formula	symmetry	system	measured	theory	remark	result
ordered Al1.5Ga0.5O3	#8	nitrogen atom occupying an oxygen lattice site (N_O) (site 3 of 6), 1 out of 24	-	r2SCAN	-	a 12.01 Å; cell parameter along the b axis 2.948 Å; length of lattice vector c 5.680 Å; average bond length at the dopant site (4 nearest neighbors) 2.005 Å; change in average atomic volume 0.705 %
InGaPAs	#115	cadmium atom occupying a gallium lattice site (Cd_Ga), at a (001) biaxial strain of +1.5% (ordered structure's axes), site fraction 1/8	-	PBEsol	-	a 4.130 Å; length of lattice vector c 11.52 Å; average bond length at the dopant site (4 nearest neighbors) 2.568 Å; change in average atomic volume 1.040 %
ordered Si0.5Ge0.5	#51	-	-	PBEsol	-	a 3.927 Å; cell parameter along the b axis 3.936 Å; length of lattice vector c 5.548 Å
Ni2Al5	R-3m	Si substituting for Al (site 2 of 3), 1 in 20	-	PBEsol	-	a 2.812 Å; length of lattice vector c 42.43 Å; change in average atomic volume -0.614 %
NiO	-	2D form	-	PBE	-	a 2.704 Å; mean NN distance 1.912 Å; vertical height h between the lowest and highest atoms 0.000 Å; mean nearest-neighbour (NN) distance of nickel for a coordination number of 4 1.912 Å
ScZn2	#141	-	-	PBE	-	a 4.244 Å; length of lattice vector c 23.11 Å; mass density 5.608 g/cm³; mean NN distance 2.773 Å; shortest interatomic distance d_min 2.769 Å
CaFCl	#129	oxygen atom occupying a fluorine lattice site (O_F), 12.5% O-doped, under +0.75% (001) epitaxial strain	-	LDA	-	a 3.808 Å; length of lattice vector c 6.576 Å; average bond length at the dopant site (4 nearest neighbors) 2.281 Å; change in average atomic volume -0.191 %
ordered HgS0.8Te0.2	#119	-	-	PBEsol	-	a 4.261 Å; length of lattice vector c 29.96 Å
CsAlO2	#227	chlorine atom occupying an oxygen lattice site (Cl_O), 1 out of 16	-	LDA	-	a 8.184 Å; average bond length at the dopant site (2 nearest neighbors) 2.314 Å; change in average atomic volume 4.698 %
Al4N3P	#156	-	-	PBEsol	-	a 3.266 Å; length of lattice vector c 10.81 Å
ordered PbS0.5Se0.5	#10	-	-	PBEsol	-	a 7.350 Å; cell parameter along the b axis 4.244 Å; length of lattice vector c 10.40 Å
ordered Ge0.9Si0.1	#160	-	-	PBEsol	-	a 4.004 Å; length of lattice vector c 48.97 Å
hcp Fe	#194	-	Fe (cubic): density = 7.8672 g/cm³ (single crystal, 298 K)	PBE	doubtful	a 2.460 Å; length of lattice vector c 3.890 Å; mass density 9.100 g/cm³; mean NN distance 2.408 Å; shortest interatomic distance d_min 2.408 Å
LiBO2	#122	cobalt atom occupying a boron lattice site (Co_B), 1 out of 8	-	PBEsol	-	a 4.216 Å; length of lattice vector c 6.847 Å; average bond length at the dopant site (4 nearest neighbors) 1.813 Å; change in average atomic volume 6.050 %
PbSnSSe	#123	-	-	LDA	-	a 4.153 Å; length of lattice vector c 5.893 Å; mass density 7.138 g/cm³; mean NN distance 2.937 Å; mean nearest-neighbour (NN) distance of selenium for a coordination number of 6 2.940 Å
SnPt3S2Se6	P3m1	P substituting for Se (site 6 of 6), 1 in 24	-	r2SCAN+D3(BJ)	-	a 3.707 Å; length of lattice vector c 21.55 Å; average bond length at the dopant site (3 nearest neighbors) 2.386 Å; change in average atomic volume -1.111 %
Ga5AsSb4	R3m	Te substituting for Sb (site 1 of 4), 6.25% Te	-	PBEsol	-	a 4.279 Å; length of lattice vector c 52.23 Å; average bond length at the dopant site (4 nearest neighbors) 2.735 Å; change in average atomic volume 0.920 %
K2AgVS4	Fddd	-	a = 5.807, b = 12.939, c = 22.296 Å (diffraction, on the paper's own axes)	r2SCAN	-	a 5.791 Å; cell parameter along the b axis 13.02 Å; length of lattice vector c 22.29 Å; mass density 2.888 g/cm³; mean NN distance 2.490 Å; mean nearest-neighbour (NN) distance of vanadium for a coordination number of 4 2.171 Å
ZrReSi	#157	titanium atom occupying a zirconium lattice site (Ti_Zr), 1 out of 9	-	r2SCAN	-	a 6.955 Å; length of lattice vector c 3.399 Å; average bond length at the dopant site (11 nearest neighbors) 2.822 Å; change in average atomic volume -1.161 %
ordered Al0.5Ga0.5As	#119	selenium atom occupying an arsenic lattice site (Se_As) (next to 2 Al and 2 Ga), 1 out of 16	-	PBEsol	-	a 8.083 Å; length of lattice vector c 11.33 Å; average bond length at the dopant site (4 nearest neighbors) 2.562 Å; change in average atomic volume 0.543 %
TiZr3SSe7	#156	-	-	PBE+D3(BJ)	-	a 3.665 Å; length of lattice vector c 23.76 Å
Li6Cl5Br	P2/m	-	-	PBEsol	-	a 6.293 Å; cell parameter along the b axis 3.633 Å; length of lattice vector c 8.892 Å
In3Ga4AlAs8	#6	-	-	PBE	-	a 5.893 Å; cell parameter along the b axis 4.177 Å; length of lattice vector c 16.80 Å
AlBN2	-	2D form	-	PBEsol	-	a 2.848 Å; mean NN distance 1.535 Å; vertical height h between the lowest and highest atoms 0.000 Å; mean nearest-neighbour (NN) distance of boron for a coordination number of 3 1.507 Å; mean nearest-neighbour (NN) distance of aluminum for a coordination number of 3 1.759 Å